DFT results

compound, symmetry, system, theory, remark, calculated band-gap energy [eV], measured
AgMnSe2, R3m, "(11-20) surface, 3.7 Å thick film", DFT-HSE06, not the ground state; doubtful, 0.70, -
Ag2BiO4, I41/a, -, HSE03, -, 0.00, -
Nb2Ru3In, P4/mmm, "(110) surface, 9.0 Å film", HISS, -, 0.00, -
YbNi2Ge2, I4/mmm, -, DFT-PBEsol, -, 0.00, "band gap 0 eV (a metal, no gap)"
Ca3VN3, Cmcm, "(001) surface, 5.0 Å thick film", HISS, -, 1.78, -
Ru3Co2Cu, Amm2, -, DFT-r2SCAN, -, 0.00, -
MgAg2Cu, Fm-3m, "(110) surface, 11.1 Å thick film", HSE12s, -, 0.00, -
bismuth sulfobromide, P21/m, "2D sheet, 1-layer", HSE06+D3, -, 2.38, "bulk BiSBr (SbSI type, Pnma): band gap 1.88 eV"
ZrTiSi4, Pmma, "(100) surface, 7.2 Å thick film", DFT-HSE06, -, 0.00, -
Zn2SeTe, Cm, -, DFT-PBEsol, -, 1.00, "ZnSe0.5Te0.5 (alloy, F-43m): band gap 2.3 eV"
Nb8Au, I4/mmm, "(110) surface, 20.5 Å film", DFT (LDA), -, 0.00, -
WPt3Ni, -, "(010) thin film, film thickness ~14 Å, plane indexed on the ordered lattice, Au replacing the outermost Pt atoms", optB86b-vdW, -, 0.00, -
SnCoGe, F-43m, "(110) surface, 6.2 Å thick film", DFT-HSE06, -, 0.00, -
AgCuZn2, I-4m2, "(100) surface, 5.6 Å thick film", DFT-r2SCAN, -, 0.00, -
TiRhCu2, I4/mmm, "(100) surface, 5.3 Å film", rVV10, -, 0.00, -
K2RbAg3O6, P2/m, -, DD-r²SCANH, "doubtful: the step to a band edge, which was taken from another method's bands, may not hold here", 2.74, -
In4GaAs4Sb, Cm, "(010) surface, 6.5 Å thick film", DFT-HSE06, -, 0.94, -
lutetium pyrosilicate, P21/c, "(010) surface, 5.3 Å thick film", PBEsol+D3, -, 3.47, "bulk Lu2Si2O7 (C2/m): optical gap 7.15 eV (10 K, exciton peak in synchrotron VUV luminescence excitation)"
Cs5AuBr4, I4/mmm, "(110) surface, 14.4 Å thick film", DFT-r2SCAN, -, 3.33, -
Ba3Sr, P-6m2, "(11-20) surface, 4.3 Å film", HSEsol, -, 0.00, -
LiCrSe2, -, "(11-20) thin film, ≈7-Å-thick layer, film plane {110} in the underlying cubic frame", PBEsol+DMFT, -, 0.00, -
Pb2SnS2Te, P-3m1, "(10-10) surface, 7.4 Å thick film", DFT-PBEsol, -, 1.15, -
CaO2, Pna21, "(010) surface, 7.2 Å film", N12-SX, -, 3.93, -
MgAg5Ga6, C2/m, "(010) surface, 13.2 Å thick film", r²SCAN+D3(BJ)-ATM, -, 0.00, -
Pd4SeS7, P3m1, -, HSE03, -, 0.00, -
Ba3As2S8, P-3m1, -, DFT-PBEsol, -, 0.88, -
lithium cadmium borate, P-1, "(001) surface, 5.5 Å thick film", DFT-HSE06, -, 4.45, -
ScPdP, P-62m, "(10-10) surface, 22.6 Å thick film", HISS, -, 0.00, -
PbSnSTe, P21/m, "(010) surface, 6.5 Å thick film", LAK, -, 0.60, -
Rb4KF5, I4/m, -, DFT-HSE06, -, 7.59, -
K2Rh2SeS3, Cm, -, DFT-r2SCAN, -, 1.27, -
MgAgBi, -, "(110) film, about 12 Å thick, with Cu for the outermost Ag", optB88-vdW, -, 0.00, -